How well do first-principles methods describe NaY(IO3)4 (Cc)?

Volume: calculated: r²SCAN+rVV10 14.83 Å³/atom | expt.: 15.15 Å³/atom (293 K, diffraction)